crystal	symmetry	case	observed	functional	remark	result
tetragonal Ga₃B₄P₇	I4̄m2	-	-	DD-r2SCANH	-	calculated energy band gap 1.13 eV
orthorhombic CdZn₃SeTe₃	Amm2	(010)-plane biaxial strain: +0.5%	-	r2SCAN	-	lowest zone-center optical phonon frequency (negative if imaginary) 39.66 cm^-1; average electronic part of the relative permittivity 7.515; direction-averaged n(0) 2.741
AuPd	I41/amd	-	-	WC	doubtful: the average over energy may be far from the value at the Fermi level itself, and can even change the other way	density of states within about 0.2 eV of the Fermi energy 0.783 states/eV per atom
trigonal Pd₉AlSn₂	P3̄m1	-	-	PET-OMAD-S (machine-learned potential)	-	cell volume per atom 15.2 Å³/atom
tetragonal In₄PAsBi₂	P4̄2m	-	-	r2SCAN	-	incompressibility 47 GPa
Zr2TiNbN4	P3m1	-	-	HISS	-	calculated energy band gap 0.00 eV
BaSrCaWO6	I-4	-	-	PBEsol	-	electron band mass 0.94 mₑ
orthorhombic Y₂S₂Se	Immm	-	-	PBEsol	doubtful	harmonic mean of the directional hole effective masses 0.636 mₑ
Hg2AlGa3Se4	Cm	-	-	r2SCAN	-	calculated energy band gap 1.78 eV
Y6Zn2AlIn3	I4mm	-	-	r2SCAN	-	theoretical density 5.807 g/cm^3; average nearest-neighbor distance 3.146 Å; a-axis length 5.117 Å; lattice constant c 22.62 Å; mean separation ⟨d⟩ between aluminum and its 8 closest neighbors 3.198 Å; mean separation ⟨d⟩ between indium and its 8 closest neighbors 3.236 Å
tetragonal AgCu₂GaO₄	I4̄2m	-	-	HSE06	-	maximum local spin moment 0.743 Bohr magnetons
tetragonal Cu₈Ga	I4/mmm	-	-	PBEsol	-	elastic stiffness coefficient c33 195.6 GPa; elastic stiffness coefficient c44 88.13 GPa; VRH Poisson's ratio 0.349; speed of sound (longitudinal, polycrystalline) 5.039 km/s; polycrystalline transverse sound velocity 2.425 km/s; elastic Debye temperature θ_D 358.3 K
orthorhombic Sc₂ZrTe₄	Cmmm	-	-	PET-OMat-S (machine-learned potential)	-	VRH shear modulus G 30.35 GPa; VRH Young's modulus 75.48 GPa; VRH Poisson's ratio 0.244; speed of sound (longitudinal, polycrystalline) 3.916 km/s; polycrystalline transverse sound velocity 2.280 km/s; elastic Debye temperature θ_D 247.7 K
orthorhombic Sc₃GeSe₂	Immm	-3% strain applied along the [100] axis	-	MACE-MPA-0 (machine-learned potential)	without LO-TO splitting	highest optical phonon frequency at Γ 230 cm^-1
orthorhombic In₃Ga₃PAs₅	Pmm2	-	-	r2SCAN	-	harmonic mean of the directional hole effective masses 0.081 mₑ
tetragonal TaNbWRu	P4mm	-	-	HSE06	-	cell volume per atom 16.2 Å³/atom
tetragonal AlB₄N₅	I4̄	(001)-plane biaxial strain: +3%	-	r2SCAN	-	cell volume per atom 7.0 Å³/atom
hexagonal SrPtAs	P6₃/mmc	-	-	SCAN	-	density of states within about 0.2 eV of the Fermi energy 0.539 states/eV per atom
hexagonal Au₃Pd	P6₃/mmc	-	-	PBEsol	-	room-temperature resistivity 3.0 μΩ-cm
Ti4AuGaC2	P-6m2	-	-	PBEsol	-	formation enthalpy -0.77 eV atom⁻¹
Cu2CdSnSe3Te	Cm	-	-	PBEsol	-	formation enthalpy -0.29 eV atom⁻¹
HfZrTiSe6	P312	at 1 GPa	-	HSE06+D3(BJ)	-	calculated lowest direct bandgap 1.113 eV
tetragonal ZrVGe	I4/mmm	-	-	PBEsol+DMFT	-	largest local d moment surviving at long times in the paramagnet 0.248 Bohr magnetons; maximum instantaneous local moment of a d shell 1.881 Bohr magnetons; quasiparticle mass renormalisation 1.237
CaGd2InS	P4/mmm	-	-	PBEsol	not the ground state	elastic stiffness coefficient c13 10.96 GPa; elastic stiffness coefficient c33 123.6 GPa; elastic stiffness coefficient c44 21.47 GPa; maximum local spin moment 6.955 Bohr magnetons; VRH Poisson's ratio 0.239; speed of sound (longitudinal, polycrystalline) 4.110 km/s
Ba2IrO4	I4/mmm	-1.5% uniaxial strain along [110]	Ba2IrO4 (I4/mmm): band gap 0.11 eV (film, 295 K, optical absorption edge)	r2SCAN	-	calculated energy band gap 0.00 eV
tetragonal Ba₂Sr₂Pd	P4/mmm	-	-	r2SCAN	-	theoretical density 3.787 g/cm^3; average nearest-neighbor distance 3.373 Å; a-axis length 6.207 Å; lattice constant c 6.332 Å; avg. NN distance at the Pd site (6 neighbors) 3.124 Å
trigonal Cs₂CoS₂F	P3̄m1	-	-	SOGGA11	-	elastic Debye temperature θ_D 215.6 K
trigonal Cr₆O	P3̄1m	-	-	PBEsol	-	formation enthalpy -0.14 eV atom⁻¹
orthorhombic PtCu	Cmcm	-	-	mBEEF	-	density of states within about 0.2 eV of the Fermi energy 0.793 states/eV per atom; ⟨v_F⟩ 3.552 10⁵ m/s
hexagonal TeAsI	P6₃mc	-	-	HSE06+D3	-	lowest zone-center optical phonon frequency (negative if imaginary) 16.81 cm^-1
rhombohedral strontium stannate	R3̄	-	-	PBEsol	-	elastic stiffness coefficient c44 46.81 GPa; maximum zone-centre vibrational frequency of the computational cell 594.2 cm^-1; VRH Poisson's ratio 0.325; speed of sound (longitudinal, polycrystalline) 5.614 km/s; polycrystalline transverse sound velocity 2.861 km/s; elastic Debye temperature θ_D 389.6 K
trigonal K₆OTe₂	P3̄m1	-	-	PBEsol	-	cell volume per atom 31.9 Å³/atom